Calculated properties

NaPd2PtGeSi (No. 44) was studied in r²SCAN, where its ρ_calc equals 8.66 g/cm3, its decomposition energy (negative if stable) equals 4 meV/atom, its cohesive energy (E_coh) equals 4.51 eV/atom and its density of states at the Fermi level equals 0.20 per eV per atom.
Sc3B5Sb (Cmcm) was studied in r²SCAN, where its shear modulus equals 49 GPa and its Young's modulus equals 123 GPa.
The (100) surface of CrTiTaO6 (Cmm2) (on: cation) was studied in r2SCAN+U, where its E_ads(H2O) on a metal or metalloid ion equals -1.32 eV, its E_ads(NH3) on a metal or metalloid ion equals -1.73 eV and its adsorption energy difference (H2O minus NH3) at a metal or metalloid cation site equals 0.41 eV.
Within r2SCAN+rVV10, the (111) surface plane of Pb4O3Br2 (No. 68) (against: water) (remark: about 0.4 eV less on a face of like energy) is found to have a semi-local DFT ionization potential (IP) of 5.24 eV and an electron affinity χ from a semilocal functional of 3.59 eV.
Within r2SCAN+rVV10, In3SbSe3 (No. 6) is found to have a ΔHf of -0.5 eV/atom.
CsCo4O8 (P63/mmc) was studied in r²SCAN (remark: the magnetic order is undecided), where its magnetic moment equals 0.1 μB/atom.
Within r2SCAN+rVV10, MgZnO2 (Pna21) is found to have a magnetic moment of 0.0 μB/atom.
Within r²SCAN, YNb3O6 (No. 148) is found to have a ρ_calc of 5.25 g/cm3, a decomposition energy (negative if stable) of 136 meV/atom and a cohesive energy (E_coh) of 6.90 eV/atom.
Tl22Cu8ScMoBr48 (No. 2) was studied in r2SCAN+U+rVV10, where its shear modulus equals 9 GPa and its Young's modulus equals 24 GPa.
Within r²SCAN, CsLa5Ge2Te4 (No. 11) is found to have a ρ_calc of 5.65 g/cm3 and a cohesive energy (E_coh) of 4.67 eV/atom.
MgZnBe2Te4 (No. 10) was studied in HSE06 with spin-orbit coupling where it matters, at 300 K, where its m*_DOS,h (HSE06) equals 0.58 m_0.
Ba4Sb2Te (No. 62) was studied in r2SCAN+rVV10, where its ρ_calc equals 4.92 g/cm3, its decomposition energy (negative if stable) equals 94 meV/atom and its cohesive energy (E_coh) equals 3.92 eV/atom.
Hf2ZrCN2 (Immm) was studied in r²SCAN, where its ΔHf equals -1.7 eV/atom.
Bi16Te23 (No. 12) (pH: 7) was studied in a Pourbaix diagram (r2SCAN+rVV10, with tabulated energies of ions and oxides), where its Pourbaix decomposition energy at pH 7 and 1.23 V equals 3.33 eV/atom, its atomic fraction lost to dissolution or gas evolution at pH 7 and 1.23 V (excluding O and H) equals 38 % and its volume ratio of oxygen-containing solid products to the parent phase at pH 7 and 1.23 V equals 0.6.
Ti3Au2N2 (R-3m) was studied in r²SCAN, where its ρ_calc equals 10.43 g/cm3, its cohesive energy (E_coh) equals 5.59 eV/atom and its density of states at the Fermi level equals 0.509 per eV per atom.
Ba4NiO5 (Immm) was studied in r²SCAN, where its bulk elastic modulus equals 88 GPa.